DFT results

crystal & symmetry & system & theory & result & experimental value \\
\hline
PbSnAs2 & R3m & -1.6% biaxial strain in the (0001) plane & PBE+D3(BJ) & lattice constant a 4.107 Å; lattice constant c 27.01 Å; density 6.005 g/cm³; mean distance to the nearest neighbour 2.656 Å; shortest distance from Sn to its first shell of neighbours 2.594 Å; longest distance from Sn to its first shell of neighbours 2.665 Å & - \\
BaI$_{2}$ & R$\bar{3}$m & - & r²SCAN+rVV10 & volume 51 Å³/atom & BaI2 (Pnma): volume 42.18 Å³/atom (diffraction) \\
Ge$_{3}$O$_{4}$Se$_{2}$ & C2 & - & DFT (PBE) & volume 20 Å³/atom & - \\
S$_{2}$SeY$_{2}$ & P$\bar{3}$m1 & - & RPBE & mean electron mass 0.91 m_e & - \\